| crystal | symmetry | theory | result | measured |
|---|---|---|---|---|
| triclinic Fe1 O3 Zn1 | No. 2 | r2SCAN+U | maximum integrated spin magnetization within an atomic sphere 3.29 μB | - |
| trigonal Cd1 Np1 O6 Pd1 | No. 163 | r²SCAN | maximum integrated spin magnetization within an atomic sphere 1.04 μB | - |
| hexagonal Al1 Pt1 U1 | No. 189 | r²SCAN | maximum integrated spin magnetization within an atomic sphere 2.16 μB | ordered moment = 1.18 μB (for U, 2 K, polarised neutron diffraction in 9.6 T) |
| Ca2EuSbBr3 | P4/mmm | r2SCAN+rVV10 | maximum integrated spin magnetization within an atomic sphere 6.88 μB | - |
| orthorhombic Co1 Mo1 O6 Se1 | No. 18 | r2SCAN+U+rVV10 | maximum integrated spin magnetization within an atomic sphere 2.61 μB; average spin splitting within 1 eV below the valence band maximum 0.024 eV; avg. spin splitting (CBM to CBM + 1 eV) 0.034 eV; total energy of the lowest non-AM ordering minus that of the lowest AM ordering 0.0 meV per magnetic atom | - |
| K3FeAs2 | Ibam | r2SCAN+rVV10 | maximum integrated spin magnetization within an atomic sphere 3.36 μB | - |
| rhombohedral C4 S8 Ta8 V1 | No. 166 | r²SCAN | maximum integrated spin magnetization within an atomic sphere 2.17 μB | - |
| monoclinic C₁₂H₁₄CuN₄O₅ | No. 5 | r2SCAN+rVV10 | maximum integrated spin magnetization within an atomic sphere 0.66 μB | - |
| 1T-Li₂MnO₂ | - | r2SCAN+U | maximum integrated spin magnetization within an atomic sphere 4.28 μB | - |
| monoclinic Ge1 Mo1 O6 V1 | No. 7 | r2SCAN+U | maximum integrated spin magnetization within an atomic sphere 1.06 μB; average spin splitting within 1 eV below the valence band maximum 0.014 eV; avg. spin splitting (CBM to CBM + 1 eV) 0.014 eV; total energy of the lowest non-AM ordering minus that of the lowest AM ordering 11 meV per magnetic atom | - |
| orthorhombic Co2 Y3 | No. 65 | r²SCAN | maximum integrated spin magnetization within an atomic sphere 1.44 μB | - |
| rhombohedral Ag6 F12 V1 | No. 148 | r²SCAN | maximum integrated spin magnetization within an atomic sphere 0.44 μB | - |
| orthorhombic Nb1 Ni3 V1 | No. 63 | r²SCAN | maximum integrated spin magnetization within an atomic sphere 0.30 μB | - |
| Heusler Fe₂MnGe | - | r²SCAN | maximum integrated spin magnetization within an atomic sphere 2.97 μB | - |
| triclinic Ca2 Nb1 O6 V1 | No. 2 | r2SCAN+U | maximum integrated spin magnetization within an atomic sphere 1.45 μB | - |
| monoclinic At2 Cl1 Gd1 | No. 12 | r2SCAN+rVV10 | maximum integrated spin magnetization within an atomic sphere 6.96 μB | - |
| triclinic Am3 Mn1 Na1 O12 Ti3 | No. 1 | r2SCAN+U | maximum integrated spin magnetization within an atomic sphere 5.40 μB | - |
| monoclinic Cr1 Ir1 Te4 | No. 12 | r2SCAN+rVV10 | maximum integrated spin magnetization within an atomic sphere 3.05 μB | - |
| tetragonal Al2 B1 Fe2 La1 | No. 123 | r²SCAN | maximum integrated spin magnetization within an atomic sphere 1.91 μB; total energy of the lowest non-AM ordering minus that of the lowest AM ordering -90 meV per magnetic atom | - |
| orthorhombic Cl1 Cs3 O14 Te2 V4 | No. 58 | r2SCAN+U | maximum integrated spin magnetization within an atomic sphere 0.67 μB; total energy of the lowest non-AM ordering minus that of the lowest AM ordering -4.1 meV per magnetic atom | - |
| orthorhombic Ce1 Mn1 Rb1 Se3 | No. 63 | r2SCAN+rVV10 | maximum integrated spin magnetization within an atomic sphere 4.15 μB; total energy of the lowest non-AM ordering minus that of the lowest AM ordering -55 meV per magnetic atom | - |
| trigonal Cd1 F9 K3 Ni2 | No. 164 | r2SCAN+U | maximum integrated spin magnetization within an atomic sphere 1.74 μB | - |
| Ca3RuN3 | P63/m | r²SCAN | maximum integrated spin magnetization within an atomic sphere 0.53 μB | - |
| CaLaFe2Ge4 | P1 | r²SCAN | maximum integrated spin magnetization within an atomic sphere 2.43 μB | - |